Computed values

Formula & Space group & measured & Functional & Remark & Result \\
\hline
Ta2CoO6 & P4_2/mnm, #136 & - & revPBE & - & formation enthalpy -2.2 eV/atom \\
delta-TaN & Fm-3m, #225 & TaN (P6/mmm): volume = 11.28 Å³/atom (diffraction) & PET-MAD (a learned potential that was trained on r2SCAN), at its own relaxed structure and not DFT's & - & average volume per atom 11 Å3/atom \\
B4C & Cm, #8 & B4C (rhombohedral, R-3m): band gap = 2.1 eV (298 K, listed as direct) & HSEsol & - & calculated energy gap 3.8 eV \\
CdI2-type MnI2 & - & - & PBE0 & in its own antiferromagnetic order & magnetization M 0.0 μ_B/atom \\
wurtz-stannite CdLi2GeS4 & - & a = 7.737, b = 6.85, c = 6.369 Å (296 K, diffraction, on the paper's own axes) & r2SCANh & - & unit-cell parameter a 7.758 Å; b lattice parameter 6.853 Å; c lattice constant 6.394 Å \\
perovskite CoKF3 & - & - & r2SCAN+D4 & in its own antiferromagnetic order & magnetization M 0.0 μ_B/atom \\
rock-salt TiN & - & - & optB88-vdW & the same as without the splitting, since it is a metal in optB88-vdW & highest Γ-point phonon frequency including LO-TO splitting 515 cm-1 \\
rock-salt EuS & Fm-3m & zone-centre TO phonon = 178 cm⁻¹ (300 K) & revPBE+D3 & without LO-TO splitting & top zone-centre optical mode 220 cm-1 \\
Sr2Bi2O5 & Pnma & - & B3LYP & - & calculated smallest direct gap 3.76 eV \\
pyrochlore Re2Cd2O7 & - & - & DFT-PBE & - & formation enthalpy -1.3 eV/atom \\
aragonite-type BaCO3 & - & volume = 15.22 Å³/atom (diffraction) & SCAN & - & average volume per atom 15 Å3/atom \\
EuCdGeSe4 & Ama2 & - & RPBE & - & local spin moment on Eu 6.86 Bohr magnetons \\